First-principles data

With PBEsol, we obtain for CoAu2Cu3Sn6 (P3m1) a volume per atom of 19.2 Å3/atom. Calculations on Mo5Fe3Ni2 (Cm, monoclinic) (at 10 GPa) with HSE06 yield a calculated energy band gap of 0.00 eV. With M06-SX, we obtain for corundum-type In2O3 (R-3c) (remark: doubtful) a m_h* (harmonic average over directions) of 1.424 m_0. Calculations on MgRuCuZn (Pmmm) (+1.2% biaxial strain in the (001) plane) with PBEsol yield a volume per atom of 13.8 Å3/atom. Calculations on Ta4InC2As (P-6m2, hexagonal) with PET-OMat-S (machine-learned potential) (remark: without LO-TO splitting) yield a highest phonon wavenumber at q = 0 (without LO–TO splitting) of 653 1/cm. With TASK, we obtain for Sc6Zr3SO2 (C2/m, monoclinic) a calculated energy band gap of 0.00 eV. With r2SCAN, we obtain for Ba2FePbO6 (Fm-3m, cubic) (remark: not the ground state) a net spin moment of 0.40 μB/atom. Calculations on Ta2NbC3 (Cmcm, orthorhombic) with PBEsol yield a volume per atom of 11.0 Å3/atom. With HISS, we obtain for Nb2PdSe4 (C2/m, monoclinic) (keeping the Nb2PdTe4 lattice) (remark: doubtful: a control may not isolate what it is meant to, or may not be quite as described) a density of electronic states g(E) within roughly 0.2 eV on either side of the Fermi level of 0.162 states/eV per atom. Calculations on NpRh2Ge2 (I4/mmm, tetragonal) with HISS yield a calculated energy band gap of 0.00 eV. Calculations on MoZrSeTe3 (P3m1, trigonal) with SOGGA yield a calculated energy band gap of 0.00 eV. Calculations on NiO (R-3m) (+1.5% uniaxial strain along [1-100]) with RS-DDH (remark: doubtful: the step to a band edge, which was taken from another method's bands, may not hold here) yield a calculated energy band gap of 2.79 eV. Experiment gives unstrained NiO (R-3m) a band gap of 4.0 eV (powder, O K-edge x-ray emission and absorption).